Calculated properties

Calculations on CsNaMoSe4 (I-4) with r2SCAN+rVV10 yield a volume of 33 A^3/atom. Calculations on BaSrSb (I4/mmm) with r2SCAN+rVV10 yield a volume of 40 A^3/atom. With r²SCAN, we obtain for BaYAgS3 (C2/m) a volume of 25 A^3/atom. Calculations on LiGaBr4 (Cmcm) with rev-vdW-DF2 yield a volume of 28 A^3/atom. Calculations on Bi3SBr3 (C2/m) with r2SCAN+rVV10 yield a volume of 32 A^3/atom. With r2SCAN+rVV10, we obtain for BaLa2Te4 (P2/m) a volume of 43 A^3/atom. Calculations on Pb4SnSe5 (I4/m) with r2SCAN+rVV10 yield a volume of 29 A^3/atom. With r²SCAN, we obtain for Pd3Ga2Al3Si (Imm2) a volume of 17 A^3/atom. With PBE, we obtain for LaTcN2 (P4/mmm) a volume of 14 A^3/atom. Calculations on CuGa2Si2As5 (C2) with HSE06 yield a volume of 22 A^3/atom. With r2SCAN+D4, we obtain for H3SI (P6_3mc) a volume of 20 A^3/atom. With HSE06, we obtain for BaAl2Si2O8 (C2/c) a volume of 14 A^3/atom. Experiment gives BaAl2Si2O8 (P21/c) a volume of 14.35 Å³/atom (diffraction).